DFT results

When the NbCrCoNiO6(0001) surface (R-3) (slab: large) is calculated with the study of adsorption in HSE06 (starting from r2SCAN+rVV10's structures), the HSE06 adsorption energy of CO is -0.81 eV.
We ran r²SCAN on ZnO (zinc oxide) and found that its fixed-lattice temperature coefficient of the bandgap dE_g/dT around 300 K using r2SCAN phonons is -0.381 meV/K.
We ran HSEsol on MgTe (F-43m) and found that its calculated E_g (direct) is 3.25 eV and its mass density is 3.80 g/cm^3. Experimentally, it has a band gap of 3.5 eV (quoted in the Experimental column of Table 1). Experimentally, MgTe (phase not stated) has a density of 3.86 g/cm³.
When GeO2 (germania) (R-3) is calculated with r²SCAN, the K_0 is 13 GPa. In experiments on GeO2 (rutile, P42/mnm), the bulk modulus is 265 GPa (single crystal, isothermal, K' assumed 4, diamond anvil cell XRD).